Within SevenNet-0 (machine-learned potential), Bi substituting for Sn in Na3Sn2F6Cl [R-3c] (1 in 4) is found to have a substitution energy of 0.89 eV. Within SevenNet-0+D3(BJ) (machine-learned potential), LiNbO3-type magnesium titanate [R3c] is found to have a volume of 10.3 Å³ per atom. When MgTiO3 (R-3) is measured, the volume is 10.25 Å³/atom (diffraction). A Mg atom occupying an In lattice site in Y$_{2}$ScInN$_{4}$ [C2/m] (1/4 substitution) was studied in PBEsol, where its substitution energy equals -0.75 eV. A thin (10-10)-oriented layer of Nb$_{2}$IrAl$_{3}$ (thickness ≈ 9 Å, indices referred to the ordered cell, Co substituted for the outermost Al) was studied in HSE06, where its net moment equals 0.20 μB per atom. A Ta atom occupying an Al lattice site in silver aluminum telluride [I-42d] (1/8 substitution) was studied in r²SCANh, where its calculated widest gap near the Fermi level equals 1.367 eV, its calculated gap between filled and empty levels equals 1.367 eV, its net spin moment of the cell equals 2 μB and its largest spin moment on one atom equals 1.329 μB. Experimentally, undoped AgAlTe2 (chalcopyrite, I-42d) has a band gap of 2.2 eV. A Mg atom occupying a Sn lattice site (4-fold site) in La$_{2}$Pd$_{4}$Sn$_{3}$Ge [C222] (1/9 substitution) was studied in HSEsol, where its density of states within about 0.4 eV of the Fermi level equals 0.443 states/eV per atom. Within HISS, the (10-11) surface of Ti$_{2}$Au$_{2}$C [R-3m] (5.2 Å slab) is found to have a density of states within about 0.2 eV of the Fermi level of 0.307 states/eV per atom. Within vdW-DF-cx, a neutral Ge vacancy (5-fold site) in SrMg4Ge3 [P4/mmm] (32-atom cell) (remark: doubtful: the average over energy may be far from the value at the Fermi level itself, and can even change the other way) is found to have a density of states within about 0.4 eV of the Fermi level of 0.198 states/eV per atom. Within r2SCAN, CoNi$_{3}$Mn$_{4}$ [Im-3m] is found to have a density of 7.690 g/cm³, a mean distance to the nearest neighbour of 2.517 Å, a lattice constant a of 5.813 Å, a mean distance from Ni to its 8 nearest neighbours of 2.517 Å and a mean distance from Co to its 8 nearest neighbours of 2.517 Å. Within rev-vdW-DF2, the (101) surface of Hf$_{2}$PdH$_{2}$ [I4/mmm] (12.2 Å slab) is found to have a density of states within about 0.2 eV of the Fermi level of 0.628 states/eV per atom. The (100) surface of CaRhNiSi$_{2}$ [I-4m2] (4.0 Å slab) was studied in PBEsol, where its surface energy equals 1.63 J/m². The (100) surface of Ag2CuPS4 [I-4] (5.5 Å film) was studied in HSE06, where its calculated band gap equals 2.92 eV. A Pt atom occupying a Ru lattice site in BaLaRu$_{2}$Ge$_{2}$ [P4mm] (1/8 substitution) was studied in HSE06, where its density of states within about 0.4 eV of the Fermi level equals 0.523 states/eV per atom. Within PET-MAD-S 1.6+D3(BJ) (machine-learned potential), a Zn atom occupying an In lattice site (site 1 of 6) in In$_{6}$AlP$_{6}$As [R3m] (1/18 substitution) is found to have a substitution energy of 0.37 eV. The (100) surface of Fe$_{2}$PdNi [I4/mmm] (5.4 Å slab) was studied in HSEsol, where its largest spin moment on one atom equals 3.411 μB. Within PET-OMAD-S (machine-learned potential), W$_{3}$TaMo$_{2}$Al$_{2}$ [Pmm2] is found to have an energy of formation of -0.13 eV per atom. Within HSE06, YZnSn [P6$_{3}$/mmc] is found to have a density of states within about 0.4 eV of the Fermi level of 0.151 states/eV per atom. Within r2SCAN, a neutral As-site vacancy (site 2 of 4) in In$_{4}$GaAs$_{4}$Sb [Cm] (supercell size: 30 atoms) is found to have a mean outward shift of the defect site's first shell of neighbours of -0.192 Å and a largest shift of a host atom of 0.753 Å. Within HSE06, the (10-11) surface of PtPd$_{3}$Cu$_{3}$ [R-3] (11.0 Å slab) is found to have a density of states within about 0.2 eV of the Fermi level of 0.497 states/eV per atom. Within r²SCAN+SOC, the (110) surface of Ag$_{7}$Cu$_{3}$ [P4mm] (8.0 Å slab) is found to have a calculated band gap of 0.00 eV. Within PET-MAD-S 1.6 (machine-learned potential), a neutral Pd-site vacancy in Hf$_{3}$Pd$_{4}$Bi$_{2}$Sb$_{2}$ [Fmm2] (33-atom cell, chemical potentials of the pure elements) is found to have a defect formation energy of 1.64 eV. Within r2SCAN, Al$_{5}$N$_{4}$P [Imm2] is found to have a density of states within about 0.4 eV of the Fermi level of 0.037 states/eV per atom. A neutral Ta-site vacancy (site 3 of 3) in TiTa$_{3}$NbC$_{5}$ [Cm] (30-atom cell, chemical potentials of the pure elements) was studied in optB88-vdW (remark: doubtful: it includes the strain energy of another functional's geometry), where its defect formation energy equals 4.60 eV. Within r2SCAN, Sc$_{8}$RuCu$_{2}$ [P-1] is found to have a lattice constant a of 4.756 Å, a lattice constant b of 6.270 Å and a lattice constant c of 8.261 Å.